DFT results

SevenNet-l3i5 (machine-learned potential) predicts that ordered Hf0.5Ti0.5W2 (F-43m) has an average volume per atom of 18.0 Å^3/atom.
revTPSS gives rock-salt ScSb (Fm-3m) a bulk modulus K of 70 GPa. Experimentally, it has a bulk modulus of 58 GPa (powder, synchrotron X-ray diffraction under pressure).
MACE-MPA-0 (machine-learned potential) predicts that Ni3Sn2Bi2 (Cm) (remark: without LO-TO splitting) has a maximum zone-center phonon frequency (no LO-TO splitting) of 192 cm-1.
DFT (PBEsol) gives RbTiOSe (Pmm2) a length of lattice vector a of 3.525 Å, a lattice parameter b of 4.317 Å, a unit-cell edge length c of 6.487 Å, a crystallographic density Dx of 3.841 g/cc and a mean NN distance of 2.273 Å.
DFT (PBEsol) predicts that a 2D slab of ordered Ge0.5Sn0.5SSe (biaxially strained in plane by +1.2%) has a strain energy per atom of 2.880 meV/atom and an average in-plane stress (tensile positive) of 1.094 N/m.
DFT (PBE) predicts that FeB-type TiSi (Pnma) (+3% uniaxial strain along [001]) has a length of lattice vector a of 6.489 Å, a lattice parameter b of 3.628 Å, a unit-cell edge length c of 5.159 Å, a crystallographic density Dx of 4.153 g/cc, a mean NN distance of 2.499 Å and a shortest Ti nearest-neighbour distance of 2.580 Å. Experimentally, TiSi (Pnma) has a = 6.55, b = 3.64, c = 4.99 Å (published cell of synthetic TiSi, on the paper's own axes). Experimentally, unstrained TiSi (FeB type, Pnma) has a density of 4.34 g/cm³.
PBE+D3(BJ) predicts that WMo2TiSe8 (P-6m2) has a crystallographic density Dx of 7.303 g/cc, a mean NN distance of 2.533 Å, a length of lattice vector a of 3.314 Å, a unit-cell edge length c of 25.23 Å and a mean Ti-site bond distance (CN = 6) of 2.528 Å.
HSE06@PBE gives rhombohedral GaF3 a computed lowest direct band-gap energy E_dir of 6.865 eV. Experimentally, it has a band gap of 9.8 eV.
PBE+D3(BJ) gives Se (P3121) a crystallographic density Dx of 5.419 g/cc, a mean NN distance of 2.445 Å, a length of lattice vector a of 4.041 Å, a unit-cell edge length c of 5.134 Å and a shortest interatomic distance involving Se of 2.445 Å. In experiments on it, the density is 4.79 g/cm³ (hexagonal (metallic)) and a = 4.366, c = 4.959 Å (grey hexagonal).
DFT (PBE) gives YNbO4 (Imm2) an average electron effective mass of 1.17 m0.
PET-OMat-S (machine-learned potential) gives Al7PAs6 (Imm2) (remark: without LO-TO splitting) a maximum zone-center phonon frequency (no LO-TO splitting) of 420 cm-1.
MACE-MPA-0 (machine-learned potential) gives FeMg3S8 (R-3) a bulk modulus K of 70 GPa.
DFT (PBEsol) gives BeTeO4 (I-4) an average electron effective mass of 0.67 m0.
MACE-MPA-0 (machine-learned potential) predicts that hcp In (P63/mmc) has an average volume per atom of 27.4 Å^3/atom. In the lab, In (I4/mmm) shows a volume of 26.02 Å³/atom (diffraction).
r2SCAN meta-GGA predicts that LuNbO4 (P-4m2) has a formation enthalpy of -3.26 eV/atom.
DFT (PBE) gives Au7In3 (C2) a crystallographic density Dx of 14.76 g/cc, a mean NN distance of 2.899 Å, a length of lattice vector a of 10.19 Å, a lattice parameter b of 5.157 Å, a unit-cell edge length c of 8.035 Å and a ∠(a, c) of the conventional cell of 113.3 degrees. Measurements on Au7In3 (Au7In3 type, P-3) find a density of 15.79 g/cm³ (measured density).
rVV10 gives FePS3 (C2/m) (under biaxial strain of +2.25% in the (001) plane) an average volume per atom of 20.4 Å^3/atom. In the lab, unstrained FePS3 (C2/m) shows a volume of 19.73 Å³/atom (diffraction).
DFT (PBE) gives fluorite CaF2 (under biaxial strain of -1% in the (001) plane) a strain energy per atom of 1.973 meV/atom and a half-trace of the in-plane stress tensor (compression negative) of -1.786 GPa.
DFT (PBEsol) predicts that AlTaC2 (P63mc) has a formation enthalpy of 0.03 eV/atom.
DFT (PBEsol) predicts that Nb2CN (P-3m1) has a lowest q = 0 optical phonon frequency ν_opt (minus sign if imaginary) of 171.7 cm-1.
PET-OMat-S (machine-learned potential) gives Fe9Pt2Ge (Cmmm) (-1.5% strain applied along the [100] axis) an average volume per atom of 12.7 Å^3/atom.
PET-MAD-S 1.6+D3(BJ) (machine-learned potential) gives In2AlSb3 (P3m1) a lowest q = 0 optical phonon frequency ν_opt (minus sign if imaginary) of 33.36 cm-1.
LAK gives ordered CdSe0.375Te0.625 (Pm) (Pm ordering, 50% unlike pairs) (remark: doubtful: it includes the strain energy of another functional's geometry) a formation enthalpy of -0.67 eV/atom.
vdW-DF-cx gives Ag3Cu3Bi2 (Pmm2) (under biaxial strain of -3% in the (001) plane) an average volume per atom of 18.0 Å^3/atom.